Crystal, Space group, System, Method, Remark, Result, lab value
In₃AlGa₂P₃As₃, "P31m, No. 157", "(10-10) slab, film 6.2 angstroms in thickness", PBEsol, -, ionization potential (IP) 5.35 eV, -
Gd2ThFe9, R3m, -, PBEsol, -, volume 14.5 Å³/atom, -
Si, Ia-3, "(001) surface, 13.3 Å film, hydrogen-capped", rev-vdW-DF2, -, CBM depth below vacuum 4.16 eV, -
Ca₂ZnN₂, "I4/mmm, No. 139", -, PBE, -, computed band-gap energy 0.78 eV, "band gap 1.6 eV (crystalline Ca2ZnN2, powder)"
Ga₃AlN₄, "Amm2, No. 38", "neutral Al vacancy (VAl), supercell of 32 atoms", HSE06, "doubtful: the moment doesn't fit the electron count, so bands are partly filled on this k-mesh", computed width of the largest electronic gap close to E_F 1.589 eV; computed E_gap (HOMO-LUMO) 0.000 eV; net spin magnetisation per cell 2 μ_B; maximum local spin moment 0.555 μ_B, "Al0.25Ga0.75N (alloy): optical gap 4.2 eV (film, nanostructure, 10 K, approximate absorption edge, waveguide layer in GaN quantum dot heterostructure, photoluminescence excitation)"
HfTa₂O₆, "P-3m1, No. 164", "(10-10) slab, film 12.6 angstroms in thickness", r²SCAN, -, computed band-gap energy 0.00 eV, -
Nb₂AsP, "Imm2, No. 44", -, PBE, doubtful, mean density of states in a window of roughly ±0.2 eV centred on E_F 0.176 states/eV per atom; mean carrier speed at the Fermi energy 3.099 10⁵ m/s, -
Al₅InAs₃P₃, "P1, No. 1", -, PBEsol, -, average distance from As to its 4 nearest neighbors 2.480 angstrom, -
delta-gallium selenide, -, "2D sheet, layer count 3", vdW-DF2, -, ionization potential (IP) 5.44 eV, GaSe (P-6m2): ionisation energy 5.4 eV (ultraviolet photoemission in ultrahigh vacuum)
GeCSi₁₀, "Cm, No. 8", -, PBEsol, doubtful: it includes the strain energy of another functional's geometry, formation energy per atom 0.13 eV per atom, -
ZrTi₇N₄, "Amm2, No. 38", -, r²SCAN, -, formation energy per atom -1.43 eV per atom, -
Ga₂ScAlO₆, "P1, No. 1", -, MACE-MPA-0 (machine-learned potential), -, "speed of sound (shear waves, polycrystal) 3.592 km s⁻¹; elastic Debye temperature θ_D 535.6 K", -
wurtzite aluminum antimonide, -, "(10-10) slab, film 15.0 angstroms in thickness", LAK, -, CBM depth below vacuum 3.63 eV, "AlSb (zincblende, F-43m): electron affinity 3.65 eV"
CoNiB₂, "C2/m, No. 12", "(100) slab, film 10.8 angstroms in thickness", PW91, -, work function Φ 4.79 eV, -
InGa₃C₃, "P-6m2, No. 187", "(11-20) slab, film 6.9 angstroms in thickness", PBEsol, -, mean density of states in a window of roughly ±0.2 eV centred on E_F 0.266 states/eV per atom, -
alumina, "R3m, No. 160", "neutral O vacancy (VO) (site 1 of 3), Al-rich limit, 35-atom supercell", RPBE, doubtful: it includes the strain energy of another functional's geometry, formation enthalpy 0.41 eV, -
Ru₂Rh, "C2/m, No. 12", "(001) slab, film 18.4 angstroms in thickness", r²SCAN, -, average nearest-neighbor distance ⟨d_NN⟩ 2.619 angstrom; vertical distance between the film's topmost and bottommost nuclei 16.70 angstrom; shortest interatomic distance 2.572 angstrom, -
Ga₂NAs, "P3m1, No. 156", "(11-20) slab, film 9.0 angstroms in thickness", PBEsol, -, CBM depth below vacuum 4.46 eV, -
Ag₆AsPO₈, "P23, No. 195", -, PBE, -, formation energy per atom -0.85 eV per atom, -
B1 lead selenide, -, "Se-site I (ISe), substitution level 1/16", LDA, doubtful: it includes the strain energy of another functional's geometry, substitutional energy -0.23 eV, -
CdZnSSe, "R3m, No. 160", "(11-20) slab, film 6.1 angstroms in thickness", PET-OMAD-S+D3(BJ) (machine-learned potential), -, surface energy γ 0.67 J/m2, -
MnZn, Pm-3m, "(110) surface, 4.2 Å film", LDA, -, net spin moment 1.72 μB per atom, -
WMo₃Se₂Te₆, "Pm, No. 6", "2D sheet, 1 ML", PBE+D3(BJ), -, computed band-gap energy 0.00 eV, -
fluorite-type cobalt disilicide, "Fm-3m, No. 225", "(111) slab, film 9.2 angstroms in thickness", PBE, -, work function Φ 5.14 eV, CoSi2 (Fm-3m): work function 4.77 eV (photoemission in ultrahigh vacuum)
Mg2Zn2S3Se, P3m1, "(11-20) surface, 9.9 Å film", r²SCAN, -, CBM depth below vacuum 3.07 eV, -
Al₅P₄As, "R3m, No. 160", "(11-20) slab, film 7.9 angstroms in thickness", LDA, -, ionization potential (IP) 5.96 eV, -
InAlP2, R3m, "Te substituting for P (site 5 of 8), 3.12% Te", PBE+D3, doubtful, computed width of the largest electronic gap close to E_F 0.730 eV, "In0.5Al0.5P (zincblende random alloy, F-43m): smallest direct gap 2.6 eV (film, low-temperature optical absorption)"
WMoTe₄, "Pmn2₁, No. 31", "2D sheet, layer count 2", PBE, -, work function Φ 4.41 eV, -
wurtzite indium nitride, -, "(11-20) slab, film 5.4 angstroms in thickness", PBE, -, surface energy γ 1.30 J/m2, -
Ta₃NbS₇Se, "P3m1, No. 156", "neutral S vacancy (VS) (site 7 of 7), 36-atom cell, chemical potentials of the pure elements", PET-OMat-S (machine-learned potential), doubtful: it includes the strain energy of another functional's geometry, formation enthalpy 2.73 eV, -
W₅Mo₂, "C2/m, No. 12", "(110) slab, film 8.6 angstroms in thickness", vdW-DF-C09, -, mean density of states in a window of roughly ±0.2 eV centred on E_F 0.842 states/eV per atom, -
TiSSe, "P6₃mc, No. 186", "2D sheet, layer count 5", LDA, doubtful, work function Φ 5.68 eV, -